Simulation summary

Formula & Symmetry & System & Theory & Remark & Result & observed \\
\hline
CaMgZn2Al2 & P-3m1 & - & PBEsol+D3(BJ) & - & density of states within about 0.2 eV of the Fermi level 0.376 states/eV per atom & - \\
Na$_{2}$LiInBr$_{4}$Cl$_{2}$ & P1, #1 & - & r²SCAN & - & mean electronic relative permittivity 2.866; long-wavelength refractive index (mean over directions) 1.693 & - \\
rock-salt CdS & Fm-3m & +4.5% uniaxial strain along [001], other dimensions held & PBEsol+D3(BJ) & without LO-TO splitting & highest zone-center phonon frequency 170 cm⁻¹ & CdS (F-43m): highest zone-centre phonon 246 cm⁻¹ (film, 4.1 nm, 100 K, in situ resonant Raman) \\
Li$_{2}$CdSnS$_{4}$ & I$\bar{4}$2m, #121 & +3% biaxial strain parallel to (001) & GGA-PBEsol & - & theoretical band gap 1.65 eV & unstrained Li2CdSnS4 (orthorhombic, Pmn21): band gap 3.26 eV \\
zinc hexafluorotitanate (ZnTiF$_{6}$) & Fm$\bar{3}$m, #225 & - & SevenNet-0+D3(BJ) (machine-learned potential) & - & shear modulus (Hill average) 30.95 GPa; Young's modulus (Hill average) 82.64 GPa; elastic constant C11 163.2 GPa; elastic constant C12 43.69 GPa; elastic constant C44 19.27 GPa; Poisson's ratio (Hill average) 0.335 & - \\
Ti$_{3}$MoRh$_{2}$ & P4/mmm, #123 & - & WC & - & density of states within about 0.2 eV of the Fermi level 0.693 states/eV per atom & - \\
Ga$_{2}$AlN$_{3}$ & P3m1, #156 & uniaxially strained by +1% along [0001] & GGA-PBEsol & - & energy relative to the unstrained cell 1.162 meV/atom; uniaxial stress, positive in tension 3.734 GPa & - \\
SbAsN$_{6}$ & R3, #146 & - & r²SCAN & without LO-TO splitting & highest zone-center phonon frequency 892 cm⁻¹ & - \\
YCo$_{3}$NiSn & P2/m, #10 & - & HSE & - & formation energy -0.37 eV per atom & - \\
anatase TiO2 & I41/amd & +1% uniaxial strain along [110] & GGA-PBEsol & without LO-TO splitting & highest zone-center phonon frequency 616 cm⁻¹ & unstrained TiO2 (anatase, I41/amd): highest zone-centre phonon 639 cm⁻¹ (powder, Raman) \\
Na$_{2}$CdI$_{4}$ & Cmmm, #65 & - & r2SCAN+D4 & without LO-TO splitting & highest zone-center phonon frequency 173 cm⁻¹ & - \\
K6Au2IBr3 & C2 & - & HSE & without LO-TO splitting & highest zone-center phonon frequency 132 cm⁻¹ & - \\